DFT results

| compound | space group | case | method | remark | result | measured |
|---|---|---|---|---|---|---|
| AlFeLa2O6 | R-3 | +1% biaxial strain in the (0001) plane, other dimensions held | MACE-MPA-0 (machine-learned potential) | - | energy relative to the unstrained cell 2.994 meV/atom; mean in-plane stress, positive in tension 3.985 GPa | - |
| ZrS3 | P21/m | +2% biaxial strain in the (001) plane, other dimensions held | MACE-MPA-0+D3(BJ) (machine-learned potential) | without LO-TO splitting | highest zone-center phonon 490 cm-1 | unstrained ZrS3 (P21/m): highest zone-centre phonon 530 cm⁻¹ (Raman) |
| AlGa5P5As | Cm | - | DFT (LDA) | doubtful | electron effective mass 0.24 m_e | - |
| PtMoWSi3 | Amm2 | - | DFT-r2SCAN | - | density 10.91 g/cm³; mean distance to the nearest neighbour 2.561 Å; lattice constant a 4.521 Å; lattice constant b 4.525 Å; lattice constant c 8.321 Å; mean distance from the Pt site to its 10 nearest neighbours 2.693 Å | - |
| PtRuMn6N2 | P4/mmm | +0.75% biaxial strain in the (001) plane | DFT-PBE | doubtful | magnetic moment 1.1 μB/atom | - |
| BiPSe4 | Cmcm | - | PBE+D3 | - | calculated smallest direct gap 0.167 eV | - |
| Al2AsSb | P-4m2 | on the lattice of Al2PSb | DFT-PBE | - | calculated smallest direct gap 0.785 eV | - |
| Ga2SbBr | P-6m2 | - | MACE-MPA-0 (machine-learned potential) | doubtful: it includes the strain energy of another functional's geometry | formation energy -0.2 eV/atom | - |
| Cu7Ag2Cd3 | P-4m2 | - | PET-OMat-S (machine-learned potential) | - | formation energy 0.1 eV/atom | - |
| Ru4MoNb3 | Pmmm | - | DFT-PBEsol | - | volume 15 Å³/atom | - |
| Mg3BeS3Se | R3m | - | DFT-PBEsol | - | hole mass (harmonic mean over directions) 0.592 m_e | - |
| Zn2CdMgO4 | Cm | +2% biaxial strain in the (001) plane, other dimensions held | DFT-PBE | - | mean distance to the nearest neighbour 2.046 Å; shortest distance from Cd to its first shell of neighbours 2.194 Å; longest distance from Cd to its first shell of neighbours 2.230 Å | - |
| Al2Ga2P3As | Pm | - | DFT-PBEsol | - | shortest distance from Ga to its first shell of neighbours 2.364 Å; longest distance from Ga to its first shell of neighbours 2.445 Å | - |
| fluorite-type RuO2 | - | - | GFN1-xTB (tight binding) | - | energy relative to the Pa-3 structure 263.5 meV/atom | - |
| LaSrAgTeO6 | F-43m | - | DFT-r2SCAN | - | electron effective mass 0.42 m_e | - |
| ordered Hf0.75Zr0.25O2 | P-1 | - | SevenNet-l3i5 (machine-learned potential) | - | formation energy -3.5 eV/atom | - |
| Al3P2As | P3m1 | +0.5% uniaxial strain along [0001] | GFN1-xTB (tight binding) | - | energy relative to the unstrained cell 0.192 meV/atom; uniaxial stress, positive in tension 0.565 GPa | - |
| Ga2NP | P3m1 | +2.4% uniaxial strain along [0001], other dimensions held | PET-MAD-S 1.6 (machine-learned potential) | - | lowest optical phonon at the zone centre (negative if imaginary) 105.0 cm⁻¹ | - |
| NbTaK2O6 | P4/mmm | +5.4% shear strain between [001] and [100] | DFT-PBE | doubtful: it includes the strain energy of another functional's geometry | energy relative to the unstrained cell 12.13 meV/atom | - |
| 4H-SiC | P63mc | - | HSE06+D3(BJ) | - | calculated band gap 3.2 eV | band gap 3.26 eV (4H polytype) |
| ordered CdS0.5Se0.5 | Cm | +1% biaxial strain in the (100) plane, other dimensions held | PBE0 | - | calculated smallest direct gap 2.296 eV | - |
| FeBC | P63mc | +0.5% biaxial strain in the (11-20) plane | DFT-PBE | - | density of states within about 0.2 eV of the Fermi level 0.412 states/eV per atom; spin polarisation near the Fermi level -27.04 %; largest spin moment on one atom 2.553 μB; energy relative to the unstrained cell 0.429 meV/atom; mean in-plane stress, positive in tension 2.167 GPa | - |
| orthorhombic MgGeN2 | Pna21 | -0.75% uniaxial strain along [001] | SevenNet-l3i5 (machine-learned potential) | - | volume 12 Å³/atom | - |
| Zr3Mg | Pm-3m | - | CHGNet 0.3.0 (machine-learned potential) | - | longitudinal speed of sound in a polycrystal 3.974 km/s; transverse speed of sound in a polycrystal 1.183 km/s; elastic Debye temperature 142.1 K | - |
| MgZn3S3Se | R3m | +1.5% uniaxial strain along [1-100] | DFT-PBEsol | - | electron effective mass 0.16 m_e | - |
| PtZrS4 | P2/m | +3% uniaxial strain along [001] | PBE0@PBE | - | calculated smallest direct gap 2.219 eV | - |
| TiPtS3Se | - | sheet, on the lattice of SnPtS3Se | HSE03 | - | calculated smallest direct gap 1.441 eV | - |
| ZrPbO3 | I4/m | on the lattice of PbTiO3 | mBJ | - | hole mass (harmonic mean over directions) 1.113 m_e | - |
| SnPtS4 | C2/m | - | DFT (LDA) | doubtful: the gap is so narrow that the bands may be inverted | electron effective mass 0.36 m_e | - |
| AgCs2SbCl6 double perovskite | Fm-3m | +5.4% shear strain between [110] and [001] | BLYP | doubtful | hole mass (harmonic mean over directions) 0.493 m_e | - |
| VTiO4 | - | freestanding sheet, +1.5% uniaxial strain in its plane, at right angles to a shortest lattice vector, other dimensions held | DFT-PBEsol | - | work function 6.2 eV | - |
| tetrataenite (FeNi) | - | -4.5% biaxial strain in the (001) plane, other dimensions held | DFT-PBEsol | - | mean distance to the nearest neighbour 2.355 Å; shortest distance from Ni to its first shell of neighbours 2.355 Å; longest distance from Ni to its first shell of neighbours 2.428 Å | - |